With HSE06, we obtain for rhombohedral HfS₂ [R3̄m] a calculated band gap of 1.94 eV. Experiment gives HfS2 (1T octahedral layered, P-3m1) a band gap of 1.96 eV. With HSE06, we obtain for rhombohedral CsICl₂ [R3̄m] a calculated band gap of 3.28 eV. With HSE06, we obtain for monoclinic Sb₂O₂(SeO₄) [C2/c] a calculated band gap of 3.92 eV. With LDA, we obtain for zinc-blende AlAs [F4̄3m] a calculated band gap of 1.32 eV. Experimentally, it has a band gap of 2.16 eV (298 K). With HSEsol, we obtain for monoclinic ordered RbNa₂SbSe₃.₈₇₅S₀.₁₂₅ [Cm] a calculated band gap of 2.57 eV. With HSE06, we obtain for rhombohedral Ti₁₅WS₃₂ [R3̄m] a calculated band gap of 0.00 eV. Calculations on TlHo3Te2 [Immm] with HSE06 (remark: 4f levels left out) yield a calculated band gap of 0.00 eV. With HSE06, we obtain for triclinic Na₄PbO₄ [P1̄] a calculated band gap of 2.82 eV. With HSE06, we obtain for triclinic Zn₁₅RuO₁₆ [P1] a calculated band gap of 1.07 eV. Calculations on tetragonal CsMg₄P₃ [P4/mmm] with HSE06 yield a calculated band gap of 2.02 eV. With HSE06, we obtain for Cs2AgNbSe4 [Fddd] a calculated band gap of 2.67 eV. Calculations on rhombohedral MgAl₂S₄ [R3̄m] (start: r²SCAN) with GW (G₀W₀@r2SCAN) yield a calculated band gap of 3.92 eV. In the lab, MgAl2S4 (Pnma) shows an optical gap of 4.33 eV (at 13 K, by optical absorption, on a single crystal). With HSE06, we obtain for CaTiO3 [R-3] a calculated band gap of 5.44 eV. Measurements on CaTiO3 (Pnma) find a band gap of 3.6 eV (approximate). Calculations on orthorhombic ErMoC₂ [Pnma] with r2SCAN (remark: 4f levels left out) yield a calculated band gap of 0.00 eV. With r2SCAN, we obtain for tetragonal HfNi₂Al₅ [I4/mmm] a calculated band gap of 0.00 eV. With HSE06, we obtain for rhombohedral La₃YO₆ [R3̄] a calculated band gap of 5.38 eV. Calculations on rhombohedral Tl₆WO₁₂ [R3̄] with HSE06 yield a calculated band gap of 1.42 eV. Calculations on In2TeS4 [I4/m] with G0W0 with spin-orbit coupling yield a calculated band gap of 2.66 eV. With r2SCAN, we obtain for orthorhombic ScFeB₂ [Pnma] (spin polarisation off) a calculated band gap of 0.00 eV. With HSE06, we obtain for tetragonal Sr₂TeF₂ [I4/mmm] a calculated band gap of 3.12 eV. With HSE06, we obtain for stannite Cu₂CdSnS₄ a calculated band gap of 1.07 eV. When it is measured, the band gap is 1.39 eV (tetragonal). Calculations on rhombohedral Ga₂Al₂C₃ [R3̄m] with HSE06 yield a calculated band gap of 1.11 eV. With HSEsol, we obtain for orthorhombic CsHgSbSe₃ [Cmc2₁] a calculated band gap of 1.53 eV. Experimentally, CsHgSbSe3 (Cmcm) has a band gap of 1.6 eV (powder, diffuse reflectance). Calculations on AlGeTe [R-3m] with r2SCAN+rVV10 yield a calculated band gap of 0.87 eV. With r2SCAN, we obtain for alpha-Bi₂Ti₄O₁₁ a calculated band gap of 2.56 eV. Experimentally, it has an optical gap of 3.24 eV (monoclinic, powder, UV-Vis diffuse reflectance). Calculations on monoclinic K₃SiTe₃ [C2/m] with HSE06 yield a calculated band gap of 2.60 eV. With r2SCAN+rVV10, we obtain for orthorhombic NaMnVO₄ [Pnma] a calculated band gap of 1.80 eV. Calculations on trigonal Hf₄Sn₂CN [P3̄m1] with PBEsol yield a calculated band gap of 0.00 eV. With HSE06, we obtain for rhombohedral Al₂Te₃ [R3̄m] a calculated band gap of 0.00 eV. Experiment gives Al2Te3 (phase not stated) a band gap of 2.4 eV. With r2SCAN+rVV10, we obtain for In36RhTe17Se18 [P3m1] a calculated band gap of 0.00 eV. Calculations on NaLa(CO3)2 [Pmc21] with HSE06 yield a calculated band gap of 6.63 eV. Calculations on triclinic Sr₃AgMg₈(PO₄)₈ [P1̄] with PBE0 yield a calculated band gap of 3.33 eV.